Calculated properties

In experiments on CoCr2O4 (Fd-3m), the saturation moment per atom is 0.01143 μB (normal cubic spinel, single crystal, magnetometry). Calculations on CoCr2O4 spinel with RPBE yield a total magnetic moment per atom of 0.4 μB/atom.
With B3LYP, we obtain for rock-salt SmS [Fm-3m, No. 225] (4f electrons treated as valence) a spin contribution to the Sm magnetic moment of 5.87 Bohr magnetons.
Experiment gives TlAgTe2 (I-4m2) a = 3.92, c = 15.22 Å (298 K). With r2SCAN-L, we obtain for TlAgTe2 [I-4m2] a lattice parameter a of 3.627 Å and a c lattice constant of 18.706 Å.
Calculations on CsCl-type RuGa with vdW-DF-cx yield a total magnetic moment per atom of 0.0 μB/atom.